When SrWN3 in P1 is calculated with r²SCAN + SOC (remark: The undoped crystal's own electrons and holes change the coefficient by 10 μV/K or more up to 10¹⁸ per cm³ at 900 K, and the second set's often at heavier doping and lower temperature too. Those values hang on the gap, and on giving electrons and holes the same relaxation time. r2SCAN usually makes a gap too narrow. HSE06 gives these bands a gap of 1.92 eV), the undoped Seebeck coefficient with scattering by density of states (600 K) is -803 μV/K and the undoped Seebeck coefficient with scattering by density of states (900 K) is -632 μV/K.
When hP12-tungsten diboride is calculated with DFT (r2SCAN), the resistivity at 300 K (a) is 15 μΩ cm and the resistivity at 300 K (c) is 7.7 μΩ cm. In experiments on WB2 (P63/mmc), the resistivity is 23.49 μΩ cm (polycrystal, 295 K, four-point probe).
When conduction-band electrons in tetragonal MgGaAlTe<sub>4</sub> in I-4 is calculated with r²SCAN + SOC, the Seebeck coefficient at 900 K (doping 1e+18 per cm³) is -528 μV/K, the Seebeck coefficient at 900 K (doping 1e+19 per cm³) is -333 μV/K, the Seebeck coefficient at 900 K (doping 1e+20 per cm³) is -165 μV/K and the Seebeck coefficient at 900 K (doping 1e+21 per cm³) is -88 μV/K.
When conduction-band electrons in monoclinic InGa<sub>2</sub>AlO<sub>6</sub> in C2/c is calculated with HSE06 + SOC, the Seebeck coefficient at 300 K (doping 1e+18 per cm³) is -338 μV/K, the Seebeck coefficient at 300 K (doping 1e+19 per cm³) is -156 μV/K and the Seebeck coefficient at 300 K (doping 1e+20 per cm³) is -43 μV/K.
When conduction-band electrons in monoclinic Ba<sub>2</sub>Hf<sub>3</sub>O<sub>8</sub> in C2/m is calculated with HSE06 + SOC, the Seebeck coefficient at 300 K (doping 1e+18 per cm³) is -467 μV/K, the Seebeck coefficient at 300 K (doping 1e+19 per cm³) is -274 μV/K, the Seebeck coefficient at 300 K (doping 1e+20 per cm³) is -126 μV/K and the Seebeck coefficient at 300 K (doping 1e+21 per cm³) is -56 μV/K.
We ran r²SCAN+rVV10 on orthorhombic CsPr<sub>2</sub>Ag<sub>3</sub>Te<sub>5</sub> in Cmcm (for T = 300 K) and found that its cubic forces at classical thermal displacements percent of harmonic is 24, its four phonon percent of heat carrying phonons scattering is 11 and its tunnelling percent of conductivity is 23.
We ran DFT (r2SCAN) on YbCl2 in Pbca (remark: without LO-TO splitting) and found that its highest zone-center phonon is 249 cm-1.
We ran r²SCAN+rVV10 on Cu₂MgSiTe₄ in I4̄2m and found that its isochoric specific heat at 298 K is 0.272 J/(g K).